First-principles data

AlAsO<sub>4</sub> (I4<sub>1</sub>md) was studied in DFT-r2SCAN, where its modulus of rigidity equals 152 GPa and its elastic modulus (E) equals 375 GPa.
paraelectric LiNbO<sub>3</sub> was studied in DFT-HSE06, where its theoretical minimum direct energy gap equals 4.05 eV and its theoretical fundamental gap including spin–orbit effects equals 3.94 eV. Measurements on LiNbO3 (R3c) find a smallest direct gap of 4.12 eV (optical absorption) and an optical gap of 3.83 eV (optical absorption).
Within DFT-r2SCAN, Ti<sub>3</sub>MoN<sub>4</sub> (Pm-3m) is found to have a mean atomic volume of 10 Å³ per atom.
Within r2SCAN+U, quasi-harmonic to first order, LaCu<sub>3</sub>Cr<sub>4</sub>O<sub>12</sub> (Im-3) is found to have an orientation-averaged CLTE at room temperature calculated with r²SCAN+U of 6.0 ppm/°C, a linear expansion coefficient α averaged over 300–1000 K using r2SCAN with a Hubbard U correction of 7.6 ppm/°C, a mode-averaged Gruneisen parameter ⟨γ⟩ at room temperature calculated with r²SCAN+U of 1.24 and a thermal pressure coefficient (∂P/∂T)_V at room temperature (r2SCAN+U) of 3.88 MPa/K.
Within DFT-r2SCAN, Cu<sub>2</sub>TcI<sub>6</sub> (10-11) (R-3) is found to have a surface formation energy of 0.1 J m-2.
AgAlGeTe4 (I-4) was studied in an optimally tuned hybrid (PBE-based, with a spin-orbit correction), where its theoretical band gap indirectness (E<sub>dir</sub> − E<sub>g</sub>) from the optimally tuned hybrid equals 0.48 eV.
Zn<sub>5</sub>TeSe<sub>4</sub> (I-4m2) was studied in derived from the RPA on formation and cohesion (on r2SCAN's orbitals), where its heat released on formation per unit weight in the random phase approximation equals 1.040 kJ/g.
Ga<sub>2</sub>VO<sub>4</sub> (Imma) was studied in r2SCAN+U, where its magnetization M equals 0.0 μB/atom.
rock-salt BaO (Fm-3m) was studied in DFT-r2SCAN, where its bulk modulus equals 76 GPa. In experiments on BaO (Fm-3m), the bulk modulus is 66.2 GPa (halite, isothermal).
Within r2SCAN+rVV10, NaGaSe2 (I4/mcm) is found to have a mean atomic volume of 23 Å³ per atom.
Tb3Ir2Ge3 (Cmcm) was studied in DFT-r2SCAN (remark: 4f moments left out), where its magnetization M equals 0.0 μB/atom.
Zr<sub>2</sub>ReIn (Fm-3m) was studied in DFT-r2SCAN, where its H<sub>2</sub> mass uptake (step 1) equals 0.04 %.
Within DFT-r2SCAN, cubic antiperovskite Ca<sub>3</sub>AsN is found to have a modulus of rigidity of 57 GPa and an elastic modulus (E) of 133 GPa.
PdAu<sub>3</sub>In (Cmcm) was studied in DFT-r2SCAN, where its magnetization M equals 0.0 μB/atom.
Within DFT-HSE06, In3VO6 (Ia-3) is found to have a theoretical E<sub>gap</sub> of 2.2 eV.
Co<sub>2</sub>ZrAl (331) (Fm-3m) was studied in DFT-r2SCAN, where its work function φ equals 3.7 eV.
LaCrSe3 (Pnma) was studied in DFT-r2SCAN, where its modulus of rigidity equals 41 GPa and its elastic modulus (E) equals 105 GPa.
Within DFT-r2SCAN, Cu<sub>4</sub>MnSe<sub>4</sub> (C2/m) (remark: the magnetic order is undecided) is found to have a maximum local moment m<sub>max</sub> of 4.39 μB, a J<sub>s</sub> of 0.00 T, a Fermi-level spin polarization magnitude of 0.00 % and an energy by which FM order is favored over the best competing order of -3 meV per magnetic atom.
Mg<sub>2</sub>ZnP<sub>2</sub> (P3m1) was studied in DFT-r2SCAN, where its theoretical density equals 3.19 g/cm^3, its energy above the convex hull of competing phases equals 15 meV/atom and its cohesive energy per atom equals 2.97 eV per atom.
orthorhombic TmMnO<sub>3</sub> was studied in r2SCAN+U (remark: 4f moments left out), where its magnetization M equals 0.8 μB/atom.
Cs<sub>4</sub>SiS<sub>4</sub> (110) (P4<sub>2</sub>/nmc) was studied in DFT-r2SCAN, where its surface formation energy equals 0.1 J m-2.
Within r2SCAN+DMFT at 600 K with U = 7.9 eV and a fixed double counting, paramagnetic, CaCo<sub>3</sub>Si<sub>2</sub> (Imma) (u: 7.9, double counting: fixed, bands: r2scan, kelvin: 600) is found to have a DMFT gap in the paramagnetic phase of 0.0 eV, a mass enhancement m*/m from DFT+DMFT of 1.38, a DMFT electronic specific heat coefficient per formula unit of 10.7 mJ/(mol K²), a largest long-time local moment (z component, paramagnetic DMFT) of 0.20 μB and a largest equal-time local moment ⟨m_z²⟩^(1/2) from dynamical mean-field theory (DMFT) of 1.31 μB.
Cr<sub>3</sub>GeN (210) (P-42<sub>1</sub>m) was studied in DFT-r2SCAN, where its surface formation energy equals 1.5 J m-2.
Within DFT-r2SCAN, ABW-type RbAlSiO<sub>4</sub> is found to have a modulus of rigidity of 31 GPa and an elastic modulus (E) of 76 GPa.
Within r2SCAN+U+rVV10, CuFeO<sub>3</sub> (P2<sub>1</sub>2<sub>1</sub>2<sub>1</sub>) is found to have a theoretical minimum direct energy gap of 0.54 eV.
Within derived from the RPA on the spins' coupling (on r2SCAN+U's orbitals), R-phase BiFeO<sub>3</sub> is found to have an energy gain of the best antiparallel spin arrangement over parallel alignment in the random phase approximation of 190 meV per magnetic atom.
Mg<sub>4</sub>PdPt (I422) was studied in DFT-r2SCAN, where its mass of magnesium liberated in step 1 relative to initial sample mass equals 6.1 %.
Within AFQMC on cohesion (with the RPA's size correction), RbKS (Pnma) is found to have an AFQMC cohesive energy of 2.79 eV per atom and a relative correlation contribution to the cohesive energy of 37 %.
BaCrN<sub>2</sub> (Cmce) was studied in DFT-r2SCAN, where its mean atomic volume equals 16 Å³ per atom.
Within DFT-HSE06, Hg<sub>2</sub>GeSe<sub>4</sub> (I-4) is found to have a theoretical E<sub>gap</sub> of 1.2 eV. In experiments on it, the band gap is 1.17 eV (powder, UV-vis diffuse reflectance).
CsLaCdTe<sub>3</sub> (Cmcm) was studied in HSE06, with r2SCAN's spin-orbit correction, where its theoretical energy gap of the cell's light-absorbing material equals 2.25 eV.
Within DFT-r2SCAN, L21 Co<sub>2</sub>NbAl is found to have a bulk modulus of 201 GPa.